Computed values

1. Al$_2$LiSc (No. 225): DFT (PBE) volume per atom 17.9 Å³/atom
2. magnesium tellurite molybdate (No. 18): r2SCAN meta-GGA volume per atom 13.2 Å³/atom; vs experiment: volume 13.12 Å³/atom (296 K, diffraction)
3. Mn4As2Te (I-4m2): r2SCAN+rVV10 volume per atom 23.2 Å³/atom
4. Al$_4$CoNbZn (No. 123), non-spin-polarized: r2SCAN meta-GGA volume per atom 14.9 Å³/atom
5. I$_2$Mo$_2$Se (No. 1): r2SCAN meta-GGA volume per atom 29.2 Å³/atom
6. Cs3LiF4 (I-43m): r2SCAN meta-GGA volume per atom 22.6 Å³/atom
7. CoMnN$_3$V (No. 8): r2SCAN meta-GGA volume per atom 11.2 Å³/atom
8. Mg8O7(OH)2 (R-3m): r2SCAN+rVV10 volume per atom 8.8 Å³/atom
9. Be$_3$Co$_4$P (No. 139): r2SCAN meta-GGA volume per atom 8.7 Å³/atom
10. F$_6$GaTa (No. 148): r2SCAN+U volume per atom 17.7 Å³/atom
11. Pt$_3$Si (No. 221): r2SCAN meta-GGA volume per atom 14.6 Å³/atom
12. NaLiIn2Sn2 (P-4m2): r2SCAN meta-GGA volume per atom 26.9 Å³/atom
13. AgLuS$_2$ (No. 166): r2SCAN meta-GGA volume per atom 20.7 Å³/atom
14. O$_8$Te$_3$ (No. 5): r2SCAN+rVV10 volume per atom 13.1 Å³/atom
15. La2Mg17 (R-3m): r2SCAN meta-GGA volume per atom 24.7 Å³/atom; vs experiment: La2Mg17 (P63/mmc): volume 25.05 Å³/atom (diffraction)
16. BeMgTe$_2$ (No. 26): r2SCAN+rVV10 volume per atom 27.6 Å³/atom
17. BeCuS$_2$ (No. 122): r2SCAN meta-GGA volume per atom 15.9 Å³/atom
18. Na2CrCl4 (Pbam): DFT (PBE) volume per atom 23.4 Å³/atom; vs experiment: Na2CrCl4 (P21/c): volume 22.69 Å³/atom (diffraction)
19. LiFe(AsO4)(OH) (P-1): r2SCAN+U volume per atom 10.4 Å³/atom; vs experiment: volume 10.33 Å³/atom (120 K, diffraction)
20. Mg$_2$N$_2$Zn (No. 11): r2SCANh volume per atom 11.2 Å³/atom
21. Cl$_3$InTi (No. 62): r2SCAN+rVV10 volume per atom 24.8 Å³/atom
22. Na5Fe3O8 (Cmm2): r2SCAN+U volume per atom 10.7 Å³/atom
23. Tl4AuBr3 (I-43m): r2SCAN+rVV10 volume per atom 29.6 Å³/atom
24. Sc2FeSi2 (C2/m), no spin: r2SCAN meta-GGA volume per atom 16.1 Å³/atom
25. CrNiSi (Imma): r2SCAN meta-GGA volume per atom 11.9 Å³/atom
26. AsF$_4$Fe$_2$La (No. 12): r2SCAN+U volume per atom 19.2 Å³/atom
27. SrLaAsTe (R3m): r2SCAN+rVV10 volume per atom 33.0 Å³/atom
28. B$_5$CTa$_4$ (No. 63): r2SCAN meta-GGA volume per atom 10.0 Å³/atom
29. lanthanum carbonate fluoride (No. 189): PBE0 volume per atom 12.4 Å³/atom
30. strontium nitride hydride (No. 166): DFT (PBE) volume per atom 20.0 Å³/atom
31. Ba2Al2O5 (C2/m): r2SCAN meta-GGA volume per atom 16.3 Å³/atom
32. ThOs2O6 (P21/m): r2SCAN meta-GGA volume per atom 12.3 Å³/atom